First-principles data

Within G0W0 from r2SCAN, AgMnF3 [I4/mcm] (start: r²SCAN) is found to have a fundamental gap from single-shot GW on top of r²SCAN of 3.09 eV, a smallest direct QP gap between same-spin bands from single-shot GW on r2SCAN of 3.14 eV, a CBM exchange splitting ΔEex (G₀W₀/r²SCAN) of 0.00 eV and a quasiparticle spin splitting of the VB edge in r²SCAN-based G_0W_0 of 0.00 eV.
Within G0W0 from r2SCAN, FeCr2O4 [I41/amd] (start: r²SCAN) is found to have a fundamental gap from single-shot GW on top of r²SCAN of 1.53 eV, a smallest direct QP gap between same-spin bands from single-shot GW on r2SCAN of 1.53 eV, a CBM exchange splitting ΔEex (G₀W₀/r²SCAN) of 0.03 eV and a quasiparticle spin splitting of the VB edge in r²SCAN-based G_0W_0 of 2.22 eV. When FeCr2O4 (Fddd) is measured, the band gap is 2.5 eV (single crystal, 10 K, optical conductivity onset from reflectivity).